DFT results

trigonal PbGe₂SnTe₅ (P3m1) by rev-vdW-DF2 → D(E) averaged from about 0.2 eV below to about 0.2 eV above EF 0.517 states/eV per atom
hexagonal Ti₂Hf₃Si₃ (P6₃/mcm) by DFT-PBEsol → ΔEf -0.89 eV/atom
orthorhombic ordered Si₀.₅Ge₀.₅O₂ (Cmmm), at the lattice parameters of SiSnO₄ by DFT-PBEsol → calculated min. direct gap 1.091 eV
cubic europium(II) telluride (EuTe) (Fm3̄m) by DFT-PBEsol → unit-cell edge length a 6.373 Å, crystallographic density Dx 7.174 g/cm³, mean nearest-neighbour distance 3.186 Å [lab value: a = 6.597 Å, density 6.48 g/cm³]
rock-salt LiCl (Fm-3m), +2% uniaxial strain along [111], other dimensions held by PET-MAD-S 1.6 (machine-learned potential) (remark: without LO-TO splitting) → highest-frequency Γ mode without LO–TO splitting 179 cm-1 [lab value: LiCl (Fm-3m): highest zone-centre phonon 201 cm⁻¹ (film, far-infrared transmission)]
rhombohedral Zn₅SSe₂Te₂ (R3m), under uniaxial strain of +1.2% in the [112̄0] direction by Stillinger-Weber (force field) → E_strained − E_unstrained 1.165 meV/atom, applied uniaxial stress (σ > 0 for tension) 1.233 GPa
arsenic selenide (As₂Se₃), two-dimensional crystal by TPSS → IP 5.15 eV
rhombohedral manganese(II) sulfide (MnS) (R3̄m), (0001)-plane biaxial strain: -2.25%, cell clamped out of plane by DFT-PBE → largest normal-mode wavenumber at the simulation cell's Brillouin-zone center 298.2 cm-1, maximum local spin moment 4.079 Bohr magnetons, E_strained − E_unstrained 10.64 meV/atom, average in-plane normal stress (+ tensile, − compressive) -4.436 GPa [lab value: unstrained MnS (α, Fm-3m): ordered moment 5 μB (for Mn, 4.2 K)]
Pb2HfTiO6 (P4mm), -1.5% biaxial strain in the (100) plane by AM05 → electron band mass 0.46 m_e
cubic YGe₂TaO₆ (Fm3̄m) by mBJ (remark: doubtful) → hole effective mass (harmonic mean over directions) 1.855 m_e
cubic TiNiPr₂O₆ (Fm3̄m), at a pressure of 8 GPa by DFT (r2SCAN) → D(EF) 1.895 states/eV per atom, near-EF spin polarization 100 %, maximum local spin moment 2.031 Bohr magnetons
tetragonal Al₂TiCo₂Ni (P4̄m2) by DFT-PBEsol → crystallographic density Dx 5.375 g/cm³, mean nearest-neighbour distance 2.332 Å, unit-cell edge length a 3.780 Å, c 12.04 Å, mean distance between the titanium site and the 10 closest atoms 2.587 Å
orthorhombic ordered Ga₀.₅Al₀.₅ (Cmmm) by DFT (LDA) → D(E) averaged from about 0.2 eV below to about 0.2 eV above EF 0.393 states/eV per atom
ZrGe (Cmcm) by PET-MAD-S 1.6 (machine-learned potential) → ΔEf -0.87 eV/atom
trigonal MgCd₃Se₃Te (P3m1), under uniaxial strain of +1% in the [112̄0] direction by DFT-PBEsol → calculated bandgap energy 0.57 eV
tetragonal NiW₂ (I4/mmm) by PET-OMat-S (machine-learned potential) (remark: without LO-TO splitting) → highest-frequency Γ mode without LO–TO splitting 177 cm-1
monoclinic Pd₃CoGe₂Si₂ (Pm) by PW91 → calculated bandgap energy 0.00 eV
rhombohedral sodium metaphosphate (NaPO₃) (R3̄c) by DFT-PBE → calculated bandgap energy 1.27 eV
Ti2SiGe (Pmma), +2% biaxial strain in the (010) plane by DFT (LDA) (remark: doubtful) → E_strained − E_unstrained 5.112 meV/atom
tungsten sulfoselenide (WSeS), two-dimensional crystal by SCAN (remark: doubtful) → IP 5.42 eV
orthorhombic GaAl₂P₃ (Imm2) by DFT-PBEsol → crystallographic density Dx 2.945 g/cm³, mean nearest-neighbour distance 2.362 Å, unit-cell edge length a 3.861 Å, lattice parameter b 11.59 Å, c 5.460 Å, mean distance between the aluminum site and the 4 closest atoms 2.366 Å
PbZrO3 (P4mm), +0.75% biaxial strain in the (001) plane by HSE06@PBE → calculated min. direct gap 3.610 eV
defect chalcopyrite Al₂HgTe₄, at a pressure of 4 GPa by DFT-PBEsol → unit-cell edge length a 5.900 Å, c 11.50 Å, crystallographic density Dx 6.347 g/cm³, mean nearest-neighbour distance 2.613 Å, minimum first-shell distance around Te 2.585 Å, longest Te bond length in the first coordination shell 2.759 Å [lab value: Al2HgTe4 (I-4) at ambient pressure: density 5.7 g/cm³; Al2HgTe4 (defect chalcopyrite, I-4) at ambient pressure: a = 6.004, c = 12.11 Å (298 K, structure assignment uncertain)]
InGaN2 (P3m1), at 2 GPa by GW (G0W0 from PBE) → calculated min. direct gap 0.859 eV [lab value: In0.5Ga0.5N (alloy, wurtzite, P63mc): band gap 1.75 eV (film, 295 K, optical absorption)]
CdSnO2 (P4mm) by r²SCAN+D3(BJ) → ΔEf -1.15 eV/atom
B2 CoGa (Pm-3m) by MACE-MPA-0 (machine-learned potential) → V/N 12.0 A^3/atom [lab value: volume 11.98 Å³/atom (diffraction)]
monoclinic Ge₂Sb₂SeTe₄ (Cm) by DFT (r2SCAN) → lowest Γ-point phonon frequency excluding acoustic modes (imaginary reported as negative) -42.42 cm-1
monoclinic Mo₃WSeTe₇ (Pm), under biaxial strain of +2.4% in the (001) plane by r²SCAN+D3(BJ) → V/N 25.6 A^3/atom
CdI2-type magnesium iodide, under biaxial strain of +2% in the (0001) plane by CHGNet 0.3.0+D3(BJ) (machine-learned potential) → E_strained − E_unstrained 2.437 meV/atom, average in-plane normal stress (+ tensile, − compressive) 0.564 GPa
boron nitride (BN), two-dimensional crystal, strained +1.6% along both in-plane axes by PET-OMat-S+D3(BJ) (machine-learned potential) (remark: without LO-TO splitting) → highest-frequency Γ mode without LO–TO splitting 1264 cm-1
monoclinic LiSbS₂ (C2/c) by DFT (r2SCAN) → crystallographic density Dx 3.777 g/cm³, unit-cell edge length a 7.883 Å, lattice parameter b 7.905 Å, c 6.701 Å, lattice angle β of the conventional cell 125.7 deg, shortest Li–X distance (X any atom) 2.693 Å [lab value: a = 8.021, b = 7.924, c = 6.699 Å (293 K, powder X-ray diffraction, on the paper's own axes)]
MgGeO3 (C2/m) by DFT-PBE → calculated min. direct gap 2.483 eV [lab value: MgGeO3 (Pbca): optical gap 5.68 eV (polycrystal, 295 K, diffuse reflectance)]